DFT results

We ran PET-OMAD-S (machine-learned potential) on ZnIn4N4S in R3m ((0001) biaxial strain, ε_∥ = +2%, ε_⊥ = 0) and found that its energy relative to the unstrained structure is 10.95 meV atom⁻¹ and its average in-plane stress (σ_xx + σ_yy)/2 (tensile > 0) is 5.182 GPa.

We ran optB88-vdW on BaAg2SiSe2S2 in Fmm2 and found that its calculated electronic band gap is 0.5 eV.

We ran PBEsol on SrPdZn2In in Imm2 and found that its longitudinal sound speed in the polycrystalline material is 3.591 km s⁻¹, its S-wave velocity of the polycrystalline material is 1.696 km s⁻¹ and its elastic-constant Debye temperature T_D is 205.2 K.

When YNiGa2 in R-3m is calculated with HSE12, the lowest zone-center optical phonon frequency (negative if imaginary) is 108.2 1/cm.

We ran HSE06 on Nb3Ta4Mo in P4/mmm (remark: doubtful: it includes the strain energy of another functional's geometry) and found that its formation energy per atom is 0.0 eV atom⁻¹.

When Sr2LuAgF8 in I4/mmm is calculated with MS0, the calculated electronic band gap is 3.6 eV.

We ran PET-OMat-S (machine-learned potential) on ZnPtAs in F-43m and found that its elastic stiffness c11 is 117.2 GPa, its elastic stiffness c12 is 117.5 GPa and its elastic stiffness c44 is 11.62 GPa.

In experiments on Ba2LaRuO6 (P-1) at ambient pressure, the ordered moment is 1.96 μB (powder, for Ru, neutron diffraction). When Ba2LaRuO6 in P-1 (at 8 GPa) is calculated with HSE06 (remark: not the ground state), the largest on-site spin moment is 1.849 μB.

When Hf4NiGe in I422 is calculated with MACE-MPA-0 (machine-learned potential), the formation energy per atom is -0.5 eV atom⁻¹.

We ran mBJ on AlPS3Se in P1 (+1.6% biaxial strain in the (001) plane, other dimensions held) and found that its calculated min. direct gap is 2.959 eV.

When Na2Li2ZrO4 in C2/m is calculated with r2SCAN, the lattice thermal conductivity at room temperature, averaged over x, y and z is 8.253 W m-1 K-1 and the κ_l,avg (300 K, no isotope scattering) is 8.312 W m-1 K-1.

We ran r2SCAN on hexagonal MoSi2 (ε_biax = +2.4% in the (10-10) plane) and found that its energy relative to the unstrained structure is 23.74 meV atom⁻¹ and its average in-plane stress (σ_xx + σ_yy)/2 (tensile > 0) is 11.40 GPa.